When the (010) face of monoclinic Ge1 Mo1 Si1 (#11) (6.8 Å thick film) is calculated with GGA-PBEsol, the E_vac − EF is 4.64 eV.
When the (100) face of orthorhombic Mo1 Ta1 W1 (#42) (6.4 Å thick film) is calculated with GGA-PBE, the E_vac − EF is 4.02 eV.
When the (100) face of monoclinic C3 Nb1 Ta2 (#12) (13.3 Å thick film) is calculated with GGA-PBEsol, the E_vac − EF is 3.68 eV.
In experiments on CoSi2 (Fm-3m), the work function is 4.62 eV (polycrystal). When the (111) face of fluorite-type CoSi₂ (#225) (9.2 Å thick film) is calculated with GGA-PBEsol, the E_vac − EF is 5.22 eV.
When the (010) face of orthorhombic Ge2 Ni1 Ru1 (#31) (11.2 Å thick film) is calculated with GGA-PBEsol, the E_vac − EF is 4.59 eV.
We ran GGA-PBEsol on a (100) film of TiIrSi2 (about 8 Å thick (on the ordered crystal's own axes), with Co for the outermost Ir) and found that its E_vac − EF is 4.70 eV.
When the (100) face of orthorhombic Hf2 Pb1 Si1 (#31) (4.0 Å thick film) is calculated with GGA-PBEsol, the E_vac − EF is 4.34 eV.
We ran GGA-PBE on the (001) surface of AuInSn (C2/m) (5.8 Å film) and found that its E_vac − EF is 4.04 eV.
When the (001) surface of α-Sr2VO4 (I4/mmm) (12.6 Å film) is calculated with r²SCAN, the E_vac − EF is 2.02 eV.
When the (010) face of orthorhombic ordered W₀.₂Mo₀.₈C (#38) (21.7 Å thick film) is calculated with GGA-PBE, the E_vac − EF is 3.89 eV.
Measurements on PdSe2 (puckered pentagonal layered, Pbca) find a work function of 4.88 eV (film, 20 layers, Kelvin probe force microscopy). We ran LDA on the (001) face of pyrite-type PdSe₂ (6.3 Å thick film) and found that its E_vac − EF is 5.26 eV.
When the (0001) face of rhombohedral Bi3 Pt2 Sb1 (#148) (4.0 Å thick film) is calculated with r²SCAN, the E_vac − EF is 3.91 eV.
We ran rev-vdW-DF2 on a two-dimensional (2D) nanosheet of monoclinic Cr1 Pt3 Se8 (#10) (1L nanosheet) and found that its E_vac − EF is 5.54 eV.
We ran rSCAN on a two-dimensional (2D) nanosheet of Cu1 Te1 and found that its E_vac − EF is 4.73 eV.
When the (001) face of orthorhombic B1 Ni1 (#63) (8.9 Å thick film) is calculated with LDA, the E_vac − EF is 5.46 eV.
We ran rev-vdW-DF2 on a two-dimensional (2D) nanosheet of trigonal Se1 Te1 V1 (#164) (3-layer) (remark: doubtful) and found that its E_vac − EF is 5.50 eV.
We ran GGA-PBEsol on the (001) surface of orthorhombic NiGe (Pnma) (5.7 Å film) and found that its E_vac − EF is 4.41 eV.
We ran GGA-PBE on the (100) face of tetragonal Ga2 In2 K1 (#139) (9.2 Å thick film) and found that its E_vac − EF is 3.51 eV.
When the (110) surface of B2 CoAl (Pm-3m) (8.1 Å film) is calculated with GGA-PBEsol, the E_vac − EF is 4.93 eV.
We ran GGA-PBE on the (100) face of tetragonal ordered Ta₀.₅Nb₀.₅Te₄ (#89) (13.3 Å thick film) and found that its E_vac − EF is 4.67 eV.
Experimentally, the (110) surface of Fe (Im-3m) has a work function of 5.05 eV (bcc, single crystal, (110) face). When the (110) face of bcc Fe (7.9 Å thick film) is calculated with GGA-PBEsol, the E_vac − EF is 4.96 eV.
When the (110) surface of Li2MgCd (Fm-3m) (4.7 Å film) is calculated with GGA-PBE, the E_vac − EF is 3.16 eV.
When the (110) surface of YCu (Pm-3m) (7.4 Å film) is calculated with GGA-PBE, the E_vac − EF is 3.22 eV.
When the (10-10) surface of hexagonal NiSe (P63/mmc) (9.4 Å film) is calculated with GGA-PBE, the E_vac − EF is 4.98 eV.